Computed values

orthorhombic Ta3Al5 in Pmmm, +5.4% shear deformation between [010] and [100] by DFT-PBE → mean nearest-neighbor separation 2.740 Å, distance from tantalum to the closest atom in its first coordination shell 2.737 Å, maximum first-shell bond length around tantalum 3.015 Å
CdHgSSe in P3m1 by Stillinger-Weber (force field) → arithmetic mean of the Voigt and Reuss shear moduli 27.85 GPa, Hill Young's modulus E_H 72.23 GPa, second-order elastic constant C11 99.73 GPa, second-order elastic constant C12 42.64 GPa, second-order elastic constant C13 36.96 GPa, second-order elastic constant C33 101.1 GPa
orthorhombic TiVO4 in Pmc2_1, (001)-plane biaxial strain: -1% by DFT-PBE → average volume per atom 16.3 Å³/atom
monoclinic NaLa2VO6 in C2/m by PBE+U → formation energy from the elements -3.18 eV per atom
cubic BaZrO3 in Pm-3m, +0.75% shear strain between [001] and [110] by DFT-PBEsol → calculated minimum direct band gap 3.320 eV [expt.: unstrained BaZrO3 (cubic perovskite, Pm-3m): smallest direct gap 5.3 eV (Γ-Γ)]
WMo3SSe7, 2D form, both in-plane lattice constants changed by +1% by PBE+SOC (remark: doubtful) → CBM depth below vacuum 4.16 eV
VMo2CrN4 in P-3m1 by MACE-MPA-0 (machine-learned potential) → formation energy from the elements -0.59 eV per atom
monoclinic GeBiSbTe4 in C2/m, (010)-plane biaxial strain: +1% by DFT-r2SCAN → E_strain 1.598 meV per atom, avg. in-plane stress (+ = tension) 0.773 GPa
InS in C2/m by PBE+D3(BJ) → minimum optical phonon frequency ω_min at the Γ point (imaginary modes negative) 54.24 1/cm
CoBi2O6 in P42/mnm, on the lattice of CoSb2O6 by DFT-PBEsol → DOS near E_F (about ±0.4 eV) 0.339 states/eV per atom
wurtzite GaAs in P63mc by DFT-r2SCAN → lattice constant a 3.994 Å, unit-cell parameter c 6.588 Å, density 5.277 g/cm^3, mean nearest-neighbor separation 2.451 Å [expt.: a = 3.989, c = 6.564 Å (powder); GaAs (zincblende, F-43m): density 5.32 g/cm³ (300 K)]
hexagonal CrN (chromium nitride) in P-6m2 by DFT-PBEsol → average volume per atom 7.8 Å³/atom [expt.: CrN (Fm-3m): volume 8.92 Å³/atom (diffraction)]
monoclinic Rb4NCl in C2/m by PET-OMat-S (machine-learned potential) (remark: doubtful: it relaxed to a cell whose proportions differ from the given one's by over 8%; without LO-TO splitting) → top zone-centre optical mode 233 1/cm
Zn2SnSiO6 in R3, +2.4% biaxial strain in the (0001) plane by DFT-PBE → hole eff. mass (directional harmonic avg.) 2.858 m₀, E_strain 14.24 meV per atom, avg. in-plane stress (+ = tension) 8.619 GPa
BiSbTe3, 2D form, both in-plane lattice constants changed by +0.5% by DFT (LDA) → CBM depth below vacuum 4.64 eV
hexagonal AuCoIn in P6_3/mmc by DFT-PBEsol → total magnetic moment per atom 0.23 μB per atom
Li2TaNbO6 in R-3, +1.6% biaxial strain in the (0001) plane by MACE-MPA-0 (machine-learned potential) → average volume per atom 11.2 Å³/atom
Pt2Mo-type VNi2 by DFT-PBE → formation energy from the elements -0.24 eV per atom
monoclinic Ga4AlBP6 in Cm by MACE-MPA-0 (machine-learned potential) (remark: without LO-TO splitting) → top zone-centre optical mode 501 1/cm
tetragonal W4N3 in I4/mmm by DFT-PBE → DOS near E_F (about ±0.2 eV) 0.685 states/eV per atom
monoclinic NbWV2O8 in P2/m by PET-OMat-S (machine-learned potential) (remark: doubtful: it relaxed to a cell whose proportions differ from the given one's by over 8%; without LO-TO splitting) → top zone-centre optical mode 798 1/cm
RbCdSb in P4/nmm, +2.4% biaxial strain in the (001) plane, other dimensions held by DFT-PBEsol (remark: doubtful) → E_strain 5.765 meV per atom
rhombohedral PtCo3GeS2 in R-3m by RPBE → total magnetic moment per atom 0.41 μB per atom
tetragonal ordered PbS0.25Se0.75 in I4/mmm, +2.25% uniaxial strain parallel to [001] by DFT-PBEsol → average volume per atom 28.3 Å³/atom
trigonal Ge2Sc2Te5 in P-3m1, P-3m1 ordering, 14% unlike pairs by rev-vdW-DF2 → DOS near E_F (about ±0.4 eV) 0.219 states/eV per atom, energy per atom referenced to the P-3m1-ordered phase with 29% unlike pairs -10.11 meV per atom
orthorhombic Zn3SeTe2 in Imm2 by DFT-r2SCAN (remark: doubtful: it includes the strain energy of another functional's geometry) → formation energy from the elements -0.64 eV per atom
tetragonal Cu2ZnSnS4 (CZTS) in I-4, +4.5% uniaxial strain parallel to [100] by revPBE+D3(BJ) → E_strain 6.485 meV per atom, tension-positive uniaxial stress 2.016 GPa
orthorhombic LiFeSi2 in Cmcm by DFT-PBE → density 3.663 g/cm^3, mean nearest-neighbor separation 2.406 Å, lattice constant a 3.088 Å, lattice parameter b 18.38 Å, unit-cell parameter c 3.801 Å, average distance from the Fe site to its 5 nearest neighbors 2.325 Å
K2TaSbO6 in P4/mmm by MACE-MPA-0 (machine-learned potential) → arithmetic mean of the Voigt and Reuss shear moduli 109.7 GPa, Hill Young's modulus E_H 266.9 GPa, ν_H 0.216, isotropic aggregate V_P 7.066 km/s, v_t (polycrystal) 4.253 km/s, Debye temperature from elastic constants 594.7 K
hexagonal CsInO2 in P6_3/mmc, at 8 GPa by DFT (LDA) → CBM effective mass 0.31 m₀
rhombohedral Al8P5As2Sb in R3m by PET-OMat-S (machine-learned potential) → formation energy from the elements -0.50 eV per atom
monoclinic Mg10TlGa in C2, (001)-plane biaxial strain: -1.5% by LAK → DOS near E_F (about ±0.4 eV) 0.340 states/eV per atom, avg. in-plane stress (+ = tension) -1.111 GPa